orthorhombic Fe-Pt-Pd-Ni compound Fe2Pt3PdNi2 (#25); MACE-MPA-0 (machine-learned potential); E_f -0.17 eV/atom
rhombohedral gallium(III) phosphide (GaP) (#166), (0001) in-plane biaxial strain of +0.75%; LDA; average volume per atom 20.3 Å^3/atom [experiment: unstrained GaP (F-43m): volume = 20.24 Å³/atom (diffraction)]
rhombohedral ordered PbS0.5Se0.5 (#166), +4.5% equibiaxial strain in (0001), other strain components zero; TPSS; elastic strain energy 38.44 meV/atom; mean in-plane normal stress in the tension-positive convention 4.450 GPa
InGa3N3Sb (Pmm2); PBE+D3(BJ); calculated band gap Eg 0.00 eV